{"compound": "cubic EuY2O4", "space_group": "Fd-3m, No. 227", "method": "DFT (r2SCAN)", "total magnetic moment per atom [Bohr magnetons per atom]": 0.0}
{"compound": "Na2BaHgP2", "space_group": "Pmc21", "method": "r2SCAN+rVV10", "ΔH_f [eV per atom]": -0.7}
{"compound": "hexagonal URhSn", "space_group": "P-62m, No. 189", "method": "DFT (r2SCAN)", "ΔH_f [eV per atom]": -0.7}
{"compound": "LuTl3", "space_group": "Pm-3m", "system": "wavelength: 633, thickness: 10", "method": "r2SCAN, from the optical spectrum", "intraband plasma energy ħω_p [eV]": 6.96}
{"compound": "orthorhombic Ca3SnS4", "space_group": "Pmn21, No. 31", "method": "DFT (r2SCAN)", "ΔH_f [eV per atom]": -1.9}
{"compound": "rhombohedral KTcF6", "space_group": "R-3, No. 148", "method": "r2SCAN+rVV10", "ρ [g cm⁻³]": 3.74, "decomposition energy (negative if stable) [meV per atom]": -43, "cohesive energy of the solid [eV per atom]": 4.24}
{"compound": "Cu2TiAl", "space_group": "Fm-3m", "method": "DFT (PBE)", "atomic volume [Å³/atom]": 14, "measured": "volume = 13.66 Å³/atom (diffraction)"}
{"compound": "orthorhombic WCoP", "space_group": "Pnma, No. 62", "system": "double counting: fixed, kelvin: 600", "method": "PBEsol+DMFT at 600 K with a fixed double counting, paramagnetic", "band gap of the paramagnetic state from DMFT [eV]": 0.0, "DMFT mass renormalization": 1.1, "electronic specific heat coefficient γ per formula unit from dynamical mean-field theory [mJ/(mol K²)]": 2.9, "largest screened local moment along one axis from paramagnetic DMFT [μ_B]": 0.1, "max. local √⟨m_z²⟩ (DMFT) [μ_B]": 1.36}
{"compound": "Ba3SrNb2O9", "space_group": "P321", "method": "a learned potential, harmonic, on a structure that the potential relaxed and DFT didn't", "minimum optical mode frequency at Γ from a machine-learning force field (MLFF, imaginary modes negative) [cm^-1]": 53, "MLIP highest zone-center phonon frequency without the non-analytical correction [cm^-1]": 834, "lowest phonon frequency at cell-doubling wavevectors from a machine-learning potential (negative if imaginary) [cm^-1]": -67, "MLIP minimum phonon frequency ω_min (negative if imaginary, otherwise 0) [cm^-1]": -67, "highest phonon frequency from a machine-learned interatomic potential [cm^-1]": 840}
{"compound": "rhombohedral NiV2Br6", "space_group": "R-3, No. 148", "method": "r2SCAN+rVV10", "ρ [g cm⁻³]": 4.81, "decomposition energy (negative if stable) [meV per atom]": 0, "cohesive energy of the solid [eV per atom]": 3.72}
{"compound": "rhombohedral SnReCl6", "space_group": "R3, No. 146", "method": "DFT (r2SCAN)", "ΔH_f [eV per atom]": -1.0}
{"compound": "rhombohedral NaLa2TaO6", "space_group": "R3, No. 146", "method": "hybrid DFT (HSE06)", "calculated E_g (direct) [eV]": 5.88}
{"compound": "Ga2(BO3)F3", "space_group": "P31c", "method": "DFT (r2SCAN)", "ρ [g cm⁻³]": 4.97, "decomposition energy (negative if stable) [meV per atom]": 4, "cohesive energy of the solid [eV per atom]": 5.16}
{"compound": "Ba3Sb2", "space_group": "P-3m1", "method": "hybrid DFT (HSE06)", "calculated bandgap [eV]": 0.7}
{"compound": "tetragonal NaLaS4", "space_group": "I422, No. 97", "method": "DFT (r2SCAN)", "total magnetic moment per atom [Bohr magnetons per atom]": 0.0}
{"compound": "V3CN", "space_group": "P1", "method": "DFT (r2SCAN)", "total magnetic moment per atom [Bohr magnetons per atom]": 0.0}